Calculated properties

When rock-salt LuS (-3% isotropic strain within the (110) plane) is calculated with AM05+SOC (remark: doubtful: the k-mesh, or the interpolation on it, may be too coarse), the density of states within about 0.2 eV of the Fermi level is 0.373 states/eV per atom and the mean Fermi velocity is 9.829 10⁵ m/s.
When TiPtSiP in P4/nmm is calculated with DFT-PBEsol, the density of states within about 0.2 eV of the Fermi level is 0.473 states/eV per atom.
We ran WC on intermetallic HfWFe2 in #47 (cell parameters taken from HfWRu2) and found that its density of states within about 0.2 eV of the Fermi level is 1.032 states/eV per atom, its mean Fermi velocity is 2.755 10⁵ m/s, its spin polarisation near the Fermi level is 25.02 % and its largest spin moment on one atom is 1.579 μB.
When intermetallic HgIn5 in #187 is calculated with DFT-r2SCAN, the density of states within about 0.2 eV of the Fermi level is 0.421 states/eV per atom.
We ran DFT (LDA) on indium gallium antimonide (In2GaSb3) in #156 (under uniaxial strain of -3% in the [0001] direction) and found that its density of states within about 0.2 eV of the Fermi level is 0.044 states/eV per atom.
We ran DFT (LDA) on yttrium iron boride (YFe2B2) in #139 (-1.5% isotropic strain within the (100) plane) and found that its density of states within about 0.2 eV of the Fermi level is 0.740 states/eV per atom, its spin polarisation near the Fermi level is -45.25 % and its largest spin moment on one atom is 0.752 μB.
We ran DFT-r2SCAN on CuAl2-type RhZr2 and found that its density of states within about 0.2 eV of the Fermi level is 1.291 states/eV per atom.
We ran DFT-PBEsol on intermetallic Ag3Cu3Sn2 in #6 ((001) plane strained biaxially by +2.4%, remaining dimensions unchanged) and found that its density of states within about 0.2 eV of the Fermi level is 0.258 states/eV per atom, its energy relative to the unstrained cell is 12.43 meV/atom and its mean in-plane stress, positive in tension is 4.944 GPa.
We ran DFT (LDA) on B2 AlCo and found that its density of states within about 0.2 eV of the Fermi level is 0.402 states/eV per atom, its mean Fermi velocity is 3.411 10⁵ m/s and its energy relative to the Cm structure is -241.6 meV/atom.
When intermetallic Ru5Co2MnNi2 in #123 (cell parameters taken from Fe5Co2MnNi2) is calculated with DFT-PBEsol, the density of states within about 0.2 eV of the Fermi level is 1.322 states/eV per atom, the spin polarisation near the Fermi level is -26.66 % and the largest spin moment on one atom is 2.139 μB.
We ran WC on titanium molybdenum sulfide (TiMoS3) in #11 and found that its density of states within about 0.2 eV of the Fermi level is 0.379 states/eV per atom.
We ran DFT-r2SCAN on zinc-blende FeN in #216 and found that its density of states within about 0.2 eV of the Fermi level is 0.538 states/eV per atom and its mean Fermi velocity is 4.145 10⁵ m/s.
When ordered FeS0.25Te0.75 in #99 is calculated with PW91, the density of states within about 0.2 eV of the Fermi level is 0.686 states/eV per atom, the spin polarisation near the Fermi level is -8.23 % and the largest spin moment on one atom is 1.866 μB.
When zirconium vanadium carbide (ZrVC2) in #166 is calculated with DFT (LDA), the density of states within about 0.2 eV of the Fermi level is 0.437 states/eV per atom and the mean Fermi velocity is 4.044 10⁵ m/s.
When PdCuAuSn in Pmm2 is calculated with r2SCAN+rVV10, the density of states within about 0.2 eV of the Fermi level is 0.347 states/eV per atom.
When InAg3O2 in R-3m (at 7.5 GPa) is calculated with DFT (LDA), the density of states within about 0.2 eV of the Fermi level is 0.189 states/eV per atom.
When CoNiGe4 in R-3m is calculated with DFT-r2SCAN, the density of states within about 0.2 eV of the Fermi level is 0.287 states/eV per atom.
We ran WC on manganese arsenide (MnAs) in #194 and found that its density of states within about 0.2 eV of the Fermi level is 0.727 states/eV per atom, its mean Fermi velocity is 3.307 10⁵ m/s, its spin polarisation near the Fermi level is -16.20 % and its largest spin moment on one atom is 2.499 μB. Experimentally, MnAs (P63/mmc) has an ordered moment of 3.3 μB (for Mn, 4 K, neutron diffraction).
When intermetallic TiCo4Al in #216 is calculated with DFT-PBEsol, the density of states within about 0.2 eV of the Fermi level is 1.118 states/eV per atom.
When GeSiC in #44 (-1% isotropic strain within the (001) plane) is calculated with GFN1-xTB (tight binding), the density of states within about 0.2 eV of the Fermi level is 0.072 states/eV per atom, the energy relative to the unstrained cell is 2.167 meV/atom and the mean in-plane stress, positive in tension is -2.147 GPa.
When ordered HfSi0.5Ge0.5 in #47 (cell parameters taken from Ti2SiGe) is calculated with DFT (LDA), the density of states within about 0.2 eV of the Fermi level is 0.328 states/eV per atom.
We ran DFT-r2SCAN on manganese indium carbide (Mn3InC) in #221 (cell parameters taken from Ti3InC) and found that its density of states within about 0.2 eV of the Fermi level is 0.603 states/eV per atom, its spin polarisation near the Fermi level is 1.71 % and its largest spin moment on one atom is 3.699 μB.
We ran DFT-PBE on intermetallic Fe2Pt3PdNi2 in #25 (under uniaxial strain of -0.8% in the [001] direction) and found that its density of states within about 0.2 eV of the Fermi level is 0.870 states/eV per atom, its spin polarisation near the Fermi level is -51.43 % and its largest spin moment on one atom is 3.133 μB.
When intermetallic IrCuAl5 in #8 is calculated with DFT-r2SCAN, the density of states within about 0.2 eV of the Fermi level is 0.289 states/eV per atom.